{"compound": "HgMg2Pt2Si2Tl", "space_group": "P3m1, #156", "system": "superlattice, 3/3 stacking", "method": "DFT-PBE", "E_f [eV per atom]": -0.33}
{"compound": "bismuth scandium iron oxide Bi2ScFeO6", "space_group": "R3, #146", "system": "superlattice, 2/2 stacking", "method": "DFT (LDA)", "net magnetization [Bohr magnetons per atom]": 0.50}
{"compound": "Ta2SiGe", "space_group": "Pmm2", "method": "MACE-MPA-0 (machine-learned potential)", "mean atomic volume [Å^3/atom]": 16.0}
{"compound": "ordered In0.5Ga0.5Te", "system": "2D sheet, 180°-twisted bilayer, Te-on-In stacking", "method": "r2SCAN+D3(BJ)", "calculated minimum vertical band gap [eV]": 1.304}
{"compound": "CuPt-ordered GaP0.5As0.5", "method": "DFT-PBEsol", "remark": "doubtful", "average electronic part of the relative permittivity": 12.05, "mean long-wavelength refractive index": 3.472}
{"compound": "LiSc", "space_group": "P4/nmm", "system": "2 + 2 superlattice", "method": "LDA (VWN)", "average DOS within approximately ±0.4 eV of the Fermi level [states/eV per atom]": 1.345}
{"compound": "Mg4S2SeTe", "space_group": "Pm, #6", "method": "PET-MAD-S 1.6 (machine-learned potential)", "mean atomic volume [Å^3/atom]": 26.1}
{"compound": "ordered GeS0.5Se0.5", "space_group": "Pmc21, #26", "method": "HSE06@PBE", "calculated VBM–CBM gap [eV]": 1.72, "observed": "GeS0.5Se0.5 (alloy, Pnma): band gap 1.38 eV (polarised absorption and photoreflectance)"}
{"compound": "N4O2Si2TiZr", "space_group": "P1, #1", "system": "superlattice, 2/2 stacking", "method": "DFT-PBE", "D_calc [g/cm^3]": 3.130, "nearest-neighbor distance averaged over all atoms [angstrom]": 1.735, "cell length a [angstrom]": 5.724, "cell length b [angstrom]": 5.725, "length of lattice vector c [angstrom]": 10.55, "avg. distance from Zr to its 5 NNs [angstrom]": 2.165}
{"compound": "GaTe", "system": "sheet, two layers, turned 180°, Te over a hollow", "method": "PET-OMat-S+D3(BJ) (machine-learned potential)", "bilayer E_bind per unit area [J m-2]": 0.295}
{"compound": "sodium tantalum niobium oxide Na2TaNbO6", "space_group": "Pmm2, #25", "system": "superlattice, 1/1 stacking", "method": "DFT-PBEsol", "remark": "doubtful", "hole eff. mass (directional harmonic avg.) [m_e]": 1.605}
{"compound": "Al3As4Ga3P2", "space_group": "Pmn21, #31", "system": "superlattice, 2/2 stacking", "method": "DFT-PBE", "hole eff. mass (directional harmonic avg.) [m_e]": 0.188}